Calculated properties

Calculations on LiWO2N (Cc, #9) with r²SCAN+rVV10 (remark: without LO-TO splitting) yield a highest Γ-point phonon frequency of 1067 cm-1.

With r²SCAN+rVV10, we obtain for TlGa2AsSe6 (P1, #1) (remark: without LO-TO splitting) a highest Γ-point phonon frequency of 294 cm-1.

Calculations on Li2ZrMoO6 (R3, #146) with HSE (remark: without LO-TO splitting) yield a highest Γ-point phonon frequency of 903 cm-1.

With r²SCAN+rVV10, we obtain for BaBeAlI7 (P1) (remark: without LO-TO splitting) a highest Γ-point phonon frequency of 477 cm-1.

Calculations on cotunnite-type BaBrCl with r²SCAN+rVV10 (remark: without LO-TO splitting) yield a highest Γ-point phonon frequency of 195 cm-1.

Calculations on BaLaCuS3 (Cmcm, #63) with r²SCAN (remark: without LO-TO splitting) yield a highest Γ-point phonon frequency of 305 cm-1.

With r²SCAN, we obtain for Rb2ZrF6 (P-3m1, #164) (remark: without LO-TO splitting) a highest Γ-point phonon frequency of 577 cm-1.

With r²SCAN, we obtain for PbBiO2Cl (P4/mmm, #123) (remark: without LO-TO splitting) a highest Γ-point phonon frequency of 506 cm-1.

With r²SCAN+rVV10, we obtain for TlSbP2Se6 (P21) (remark: without LO-TO splitting) a highest Γ-point phonon frequency of 507 cm-1.

Calculations on CsPbF3 (R3c, #161) with HSE (remark: without LO-TO splitting) yield a highest Γ-point phonon frequency of 401 cm-1.

With r²SCAN, we obtain for Li2CaGeO4 (I-42m, #121) (remark: without LO-TO splitting) a highest Γ-point phonon frequency of 723 cm-1.

Calculations on MgScAlO4 (R3m) with r²SCAN (remark: without LO-TO splitting) yield a highest Γ-point phonon frequency of 732 cm-1. As measured, MgScAlO4 (alloy, R-3m) has a highest zone-centre phonon of 840 cm⁻¹ (polarised Raman scattering).

Calculations on AgYOS (P4/nmm, #129) with r²SCAN+rVV10 (remark: without LO-TO splitting) yield a highest Γ-point phonon frequency of 529 cm-1.

With r²SCAN, we obtain for LiMgF3 (Pnma, #62) (remark: without LO-TO splitting) a highest Γ-point phonon frequency of 526 cm-1.

Calculations on KNa2AgBr4 (P4/mmm, #123) with r²SCAN+rVV10 (remark: without LO-TO splitting) yield a highest Γ-point phonon frequency of 214 cm-1.

With r²SCAN+rVV10, we obtain for Bi4Re2O13 (P21, #4) (remark: without LO-TO splitting) a highest Γ-point phonon frequency of 992 cm-1.

With r²SCAN+rVV10, we obtain for SiAsCl (Pmn21, #31) (remark: without LO-TO splitting) a highest Γ-point phonon frequency of 578 cm-1.

Calculations on dolomite-type BaSn(BO3)2 with r²SCAN (remark: without LO-TO splitting) yield a highest Γ-point phonon frequency of 1240 cm-1.

With r²SCAN, we obtain for Na2SiN2 (Ibam, #72) (remark: without LO-TO splitting) a highest Γ-point phonon frequency of 875 cm-1.

With r²SCAN+rVV10, we obtain for WOBr4 (I4, #79) (remark: without LO-TO splitting) a highest Γ-point phonon frequency of 734 cm-1.

With r²SCAN, we obtain for Na2PdCl4 (P4/mmm, #123) (remark: without LO-TO splitting) a highest Γ-point phonon frequency of 336 cm-1.

Calculations on LiNbS2 (R3m, #160) with r²SCAN (remark: without LO-TO splitting) yield a highest Γ-point phonon frequency of 444 cm-1.

With r²SCAN, we obtain for CsTlF4 (P4/mmm) (remark: without LO-TO splitting) a highest Γ-point phonon frequency of 471 cm-1.

With r²SCAN+rVV10, we obtain for GaPO4 (C2221, #20) (remark: without LO-TO splitting) a highest Γ-point phonon frequency of 1173 cm-1.

With r²SCAN+rVV10, we obtain for MgBe2Cl6 (C2, #5) (remark: without LO-TO splitting) a highest Γ-point phonon frequency of 629 cm-1.

Calculations on BaC4O4 (C2/m, #12) with r²SCAN+rVV10 (remark: without LO-TO splitting) yield a highest Γ-point phonon frequency of 1818 cm-1.

With r²SCAN+rVV10, we obtain for SnClF (Pnma, #62) (remark: without LO-TO splitting) a highest Γ-point phonon frequency of 359 cm-1.

Calculations on ScOBr (P4/nmm) with r²SCAN (remark: without LO-TO splitting) yield a highest Γ-point phonon frequency of 600 cm-1.

Calculations on 2H-WSe2 (P63/mmc) with r²SCAN (remark: without LO-TO splitting) yield a highest Γ-point phonon frequency of 308 cm-1. As measured, it has a highest zone-centre phonon of 310 cm⁻¹ (resonant Raman scattering).

With r²SCAN, we obtain for Cu3VSe4 (Pmn21, #31) (remark: without LO-TO splitting) a highest Γ-point phonon frequency of 370 cm-1. When Cu3VSe4 (P-43m) is measured, the highest zone-centre phonon is 345.8 cm⁻¹ (nanostructure, Raman at 633 nm).

Calculations on BaHf2GeS6 (Pmc21) with r²SCAN (remark: without LO-TO splitting) yield a highest Γ-point phonon frequency of 345 cm-1.

With r²SCAN, we obtain for Na2TiGeO5 (Ima2) (remark: without LO-TO splitting) a highest Γ-point phonon frequency of 877 cm-1.